With DFT (r2SCAN), we obtain for Pb2Cd3STe4 in R3m an average volume per atom of 37.7 Å^3/atom.
Calculations on Al3RuZr2 in R-3m, no. 166 with hybrid DFT (HSE06) yield an average volume per atom of 17.0 Å^3/atom.
Calculations on LaRa2AsO6 in Fm-3m, no. 225 with DFT (r2SCAN) yield an average volume per atom of 15.3 Å^3/atom.
With DFT (r2SCAN), we obtain for Ga5Sn in Cmmm an average volume per atom of 19.6 Å^3/atom.
With TM, we obtain for Zn2PdHf in F-43m, no. 216 an average volume per atom of 15.5 Å^3/atom.
Calculations on AlGaNP in Pmn21, no. 31 with MACE-MPA-0 (machine-learned potential) yield an average volume per atom of 15.6 Å^3/atom.
Calculations on NbTa5Ti2 in I4/mmm, no. 139 with DFT-PBEsol yield an average volume per atom of 17.3 Å^3/atom.
With DFT (r2SCAN), we obtain for TiK2TeO6 in Fm-3m, no. 225 an average volume per atom of 11.9 Å^3/atom.
With rVV10, we obtain for TiTe3 (titanium tritelluride) in P21/m, no. 11 (under 8 GPa pressure) an average volume per atom of 24.6 Å^3/atom.
With PBEsol+D4, we obtain for Al2In2PAs3 in P-4m2, no. 115 ((110) biaxial strain, ε = +1%) an average volume per atom of 24.5 Å^3/atom.
Calculations on NOClF4 in I4cm, no. 108 (under 4.5 GPa pressure) with rVV10 yield an average volume per atom of 12.5 Å^3/atom.
Calculations on InAl2Y6Mg3 in Immm, no. 71 with PET-OMAD-S (machine-learned potential) yield an average volume per atom of 24.7 Å^3/atom.
Calculations on SnMg2GeAs4 in I-4, no. 82 with DFT (r2SCAN) yield an average volume per atom of 26.1 Å^3/atom.
Calculations on RbScS2 in R-3m with DFT-PBEsol yield an average volume per atom of 23.5 Å^3/atom. In experiments on it, the volume is 23.98 Å³/atom (293 K, diffraction).
With GFN1-xTB (tight binding), we obtain for GeGa2O4 in Ama2 an average volume per atom of 15.6 Å^3/atom.
Calculations on NiTaSi in F-43m, no. 216 (under 15 GPa pressure) with LAK yield an average volume per atom of 14.3 Å^3/atom.